Computed values

We ran r2SCAN+rVV10 on LiHfNSe (Pmmn) and found that its minimum optical vibrational frequency is 87 cm-1, its maximum zone-center phonon frequency with LO-TO splitting is 684 cm-1 and its total width of the hyperbolic bands is 457 cm-1.
We ran r2SCAN+rVV10 on CsPbPSe₄ (Pnma) and found that its minimum optical vibrational frequency is -33 cm-1 and its maximum zone-center phonon frequency with LO-TO splitting is 453 cm-1.
When LaPrCl₆ (P6̄) is calculated with r2SCAN+rVV10, the minimum optical vibrational frequency is 86 cm-1, the lowest IR-active phonon frequency is 159 cm-1 and the spectral width with ε′ < 0 between 30 and 330 cm⁻¹ is 80 cm-1.
When TaO2(ClO2) (C2) is calculated with r2SCAN+rVV10, the minimum optical vibrational frequency is -113 cm-1 and the maximum zone-center phonon frequency with LO-TO splitting is 871 cm-1.
We ran r2SCAN+rVV10 on zirconium dibromide (P6₃/mmc) and found that its minimum optical vibrational frequency is 20 cm-1 and its maximum zone-center phonon frequency with LO-TO splitting is 276 cm-1.
When tritin tetroxide (C2/m) is calculated with r2SCAN+rVV10, the minimum optical vibrational frequency is 82 cm-1, the maximum zone-center phonon frequency with LO-TO splitting is 713 cm-1 and the total width of the hyperbolic bands is 388 cm-1.
We ran r2SCAN+rVV10 on GeICl (Pnma) and found that its minimum optical vibrational frequency is 29 cm-1 and its maximum zone-center phonon frequency with LO-TO splitting is 316 cm-1.
We ran r2SCAN+rVV10 on Fr₃BiBr₆ (P4₂/m) and found that its minimum optical vibrational frequency is 25 cm-1 and its highest phonon frequency is 163 cm-1.
We ran r2SCAN+rVV10 on BaAg₂Se₂ (P3̄m1) and found that its minimum optical vibrational frequency is 42 cm-1, its maximum zone-center phonon frequency with LO-TO splitting is 173 cm-1 and its total width of the hyperbolic bands is 13 cm-1.
When TlCuMgTe₂ (I4̄m2) is calculated with r2SCAN+rVV10, the minimum optical vibrational frequency is 29 cm-1, the maximum zone-center phonon frequency with LO-TO splitting is 298 cm-1 and the frequency of Tl vibrating in phase with its periodic images is 34 cm-1.
We ran r2SCAN meta-GGA on lithium azide (P6/mmm) and found that its minimum optical vibrational frequency is 23 cm-1, its maximum zone-center phonon frequency without the nonanalytic correction is 2159 cm-1 and its rms vibrational wavenumber is 758 cm-1. In the lab, LiN3 (C2/m) shows a highest zone-centre phonon of 2092 cm⁻¹ (infrared-active asymmetric azide stretch).
We ran r2SCAN+rVV10 on CsNaS (P4/nmm) and found that its minimum optical vibrational frequency is 56 cm-1, its maximum zone-center phonon frequency with LO-TO splitting is 270 cm-1 and its frequency of Na vibrating in phase with its periodic images is 181 cm-1.